| Formula | Symmetry | Case | Functional | Remark | Calculated band gap [eV] | observed |
|---|---|---|---|---|---|---|
| GaNbO4 | P2/c | - | HISS+SOC | - | 5.5 | - |
| ThOsH6 | R-3m | at 4 GPa | hybrid DFT (HSE06) | - | 3.2 | - |
| half-Heusler ZrRhBi | - | - | RS-DDH | - | 1.2 | - |
| NiP | Cmcm | on the lattice of MoP | hybrid DFT (HSE06) | - | 0.0 | - |
| GeO2 | Fddd | - | DSH | - | 5.8 | GeO2 (rutile, P42/mnm): optical gap 5.35 eV (direct-allowed transition) |
| ilmenite-type CaSnO3 | - | - | HSEsol | - | 4.7 | band gap 4.4 eV (powder, optical absorption) |
| SiBr3 | R-3 | at 1 GPa | evGW@r2SCAN | - | 7.3 | - |
| RbLiZnF6 | P312 | on the lattice of RbLiHgF6 | hybrid DFT (HSE06) | doubtful: a missing or small moment may come from starting with too little spin, or none | 0.0 | - |